Calculated properties

Calculations on trigonal Hf2SnS6 [P-3m1] with PBE+D3(BJ) yield a calculated density of 5.638 g/cm3, an average nearest-neighbour interatomic distance of 2.550 Å, a length of lattice vector a of 3.620 Å, a c-axis lattice parameter of 17.34 Å and an average nearest-neighbor distance at the 6-coordinate Sn site of 2.569 Å.
Calculations on rutile NbO2 [P4_2/mnm] with PBE yield a V/N of 12.0 Å^3/atom. In experiments on NbO2 (I41/a), the volume is 11.72 Å³/atom (diffraction).
With r2SCAN+D3(BJ), we obtain for monoclinic Ga4SeTe5 [Cm] (4 GPa) a calculated density of 6.726 g/cm3 and an average nearest-neighbour interatomic distance of 2.654 Å.
With PBEsol, we obtain for cubic InN [F-43m] a Vickers hardness (empirical model) of 7.972 GPa, a longitudinal sound speed in the polycrystalline material of 5.454 km s⁻¹, a transverse wave speed c_T in a polycrystalline solid of 2.759 km s⁻¹ and a θ_D from the mean sound velocity of 369.9 K. In experiments on InN (P63mc), the Vickers hardness is 11.2 GPa and the Debye temperature is 660 K (298 K).
Calculations on trigonal Cd2SeTe [P3m1] (ε_biax = +3% in the (0001) plane, all other strains zero) with PBE+D3 yield a lowest optical-branch frequency at the BZ center (negative for an imaginary mode) of 26.94 cm⁻¹.
With r²SCAN, we obtain for cubic In2Ge2O7 (biaxially strained by +3.6% in the (001) plane) a computed band gap of 1.33 eV. When unstrained In2Ge2O7 (C2/m) is measured, the band gap is 4.43 eV.
Calculations on TiTaSi4 [F222] with vdW-DF-C09 yield an electronic DOS in a window of about ±0.2 eV centered on the Fermi energy of 0.262 states/eV per atom.
Calculations on hexagonal Ba2Ti2Se3Te3 [P-6m2] with MACE-MPA-0 (machine-learned potential) yield a formation enthalpy of -1.29 eV/atom.
With LDA, we obtain for a two-dimensional crystal of MgSnS2 (uniaxial strain ε_xx = +4%, x ∥ shortest lattice vector) (remark: doubtful) a conduction-band effective mass of 0.46 mₑ.
Calculations on rhombohedral ScInO3 [R32] (6 GPa) with PBEsol yield a length of lattice vector a of 5.354 Å, a c-axis lattice parameter of 14.22 Å, a calculated density of 5.864 g/cm3, an average nearest-neighbour interatomic distance of 2.071 Å, a minimum first-shell coordination distance d_min of Sc of 2.045 Å and a maximum distance from Sc to its first-shell neighbors of 2.162 Å.
With rev-vdW-DF2, we obtain for tetragonal Sr3HfZr2O9 [P4/mmm] (uniaxial strain ∥ [001]: +2%) a hole effective mass (harmonic mean over directions) of 1.268 mₑ.
With PET-MAD-S 1.6 (machine-learned potential), we obtain for cubic NaAg3I4 [P-43m] (ε_biax = +1.5% in the (001) plane, all other strains zero) an E_strain of 2.357 meV/atom and a mean in-plane stress (negative in compression) of 0.649 GPa.
With EAM (force field), we obtain for Ni3Fe [I4/mmm] (+2.4% biaxial strain in the (001) plane, other dimensions held) an E_strain of 20.25 meV/atom and a mean in-plane stress (negative in compression) of 11.32 GPa.
Calculations on hexagonal TaSnTe4 [P-6m2] ([11-20], [0001] shear strain component = +4.5%) with r2SCAN+rVV10 yield an electronic DOS in a window of about ±0.2 eV centered on the Fermi energy of 0.768 states/eV per atom.
With SevenNet-l3i5 (machine-learned potential), we obtain for VSiC2 [P63mc] (remark: without LO-TO splitting) an ω_max(Γ) of 752 cm⁻¹.
Calculations on trigonal TaMoN2 [P3m1] with PBE yield a V/N of 10.5 Å^3/atom.
Calculations on rhombohedral SiGe [R-3m] ([11-20] axis strained by +3%, remaining dimensions unchanged) with PBEsol (remark: without LO-TO splitting) yield an ω_max(Γ) of 468 cm⁻¹. Measurements on Si0.5Ge0.5 (diamond-type random alloy, Fd-3m) find a highest zone-centre phonon of 490 cm⁻¹ (film, 300 K, Raman scattering).
With PBE+D3(BJ), we obtain for trigonal Te [P3_121] (2 GPa) (remark: without LO-TO splitting) an ω_max(Γ) of 129 cm⁻¹. Experimentally, Te (P3121) at ambient pressure has a highest zone-centre phonon of 141.2 cm⁻¹ (powder, Raman).
With SevenNet-0 (machine-learned potential), we obtain for YPtBi [P42/mmc] a V/N of 26.2 Å^3/atom.
Calculations on cubic PbHfO3 (2 GPa) with PBE yield a length of lattice vector a of 4.136 Å, a calculated density of 10.18 g/cm3, an average nearest-neighbour interatomic distance of 2.240 Å, a minimum first-shell coordination distance d_min of O of 2.068 Å, a maximum distance from O to its first-shell neighbors of 2.068 Å and a change in cell volume of -1.165 %.
With MACE-MPA-0 (machine-learned potential), we obtain for trigonal PtSSe [P-3m1] (P-3m1 ordering, 12% unlike pairs) (remark: doubtful: it includes the strain energy of another functional's geometry) a formation enthalpy of -0.29 eV/atom.
Calculations on orthorhombic TaNbN2 [Pmm2] with MACE-MPA-0 (machine-learned potential) yield a bulk modulus K of 410 GPa.
Calculations on scheelite-type NaO4I (ε_biax = +3% in the (001) plane, all other strains zero) with LDA (remark: doubtful) yield a hole effective mass (harmonic mean over directions) of 5.949 mₑ.
Calculations on monoclinic In2Si2O7 [C2/m] with HSE06@PBE yield a computed band gap of 4.44 eV.